DFT results

When Ca2MnWO6 in P21/c is calculated with TM (remark: not the ground state), the highest spin magnetic moment among all atomic sites is 4.362 μ_B. As measured, it has an ordered moment of 4.91 μB (for Mn, 1.9 K, neutron powder diffraction).